1. trigonal GeSb₄S₇ (P3̄m1, No. 164), biaxial ε_∥ = -0.75%, (0001) plane: rev-vdW-DF2 atomic volume 23.3 Å^3/atom
2. triclinic CuS₂O₇ (P1̄, No. 2), pressurized to 9 GPa: r2SCAN atomic volume 11.3 Å^3/atom
3. triclinic C₁₆H₈N₂ (P1̄, No. 2), pressurized to 0.5 GPa: r²SCAN+D3(BJ) atomic volume 9.7 Å^3/atom; vs lab value: C16H8N2 (P-1) at ambient pressure: volume 10.38 Å³/atom (103 K, diffraction)
4. trigonal Sr₂MgH₆ (P3̄m1, No. 164): PBEsol atomic volume 11.7 Å^3/atom
5. tetragonal InS (indium monosulfide) (I4/mmm, No. 139): PBEsol atomic volume 21.7 Å^3/atom; vs lab value: InS (Pnnm): volume 23.29 Å³/atom (diffraction)
6. rhombohedral PtHgF₆ (R3̄, No. 148), [0001] axis strained uniaxially by +0.8%: SevenNet-0 (machine-learned potential) atomic volume 15.0 Å^3/atom
7. trigonal InAl₅As₄P₂ (P3m1, No. 156), pressurized to 6 GPa: GFN1-xTB (tight binding) atomic volume 20.7 Å^3/atom
8. tetragonal BaAgCuPb₂ (P4/nmm, No. 129): HSE12 atomic volume 27.0 Å^3/atom
9. alpha-tellurium dioxide, [001] axis strained uniaxially by +1%: HSE06 atomic volume 15.3 Å^3/atom; vs lab value: unstrained TeO2 (P41212): volume 14.66 Å³/atom (diffraction)
10. CuAl2-type dimolybdenum boride: PBEsol atomic volume 12.0 Å^3/atom; vs lab value: volume 12.15 Å³/atom (diffraction)
11. orthorhombic Co₇Pt (Fmm2, No. 42): PBEsol atomic volume 11.0 Å^3/atom
12. orthorhombic CH₃SiNO (Pnma, No. 62), biaxial ε_∥ = -2%, (001) plane: r²SCAN+D3(BJ) atomic volume 11.8 Å^3/atom
13. Sn3Ge3Cl16 (P1): rVV10 atomic volume 26.0 Å^3/atom
14. tetragonal Y₄ZrN₅ (I4/m, No. 87): PBEsol atomic volume 13.7 Å^3/atom
15. tetragonal LaRuAuGa₂ (P4/nmm, No. 129): HSEsol atomic volume 19.5 Å^3/atom
16. Ta6TiV3Ag2 (I4mm): PBEsol atomic volume 16.3 Å^3/atom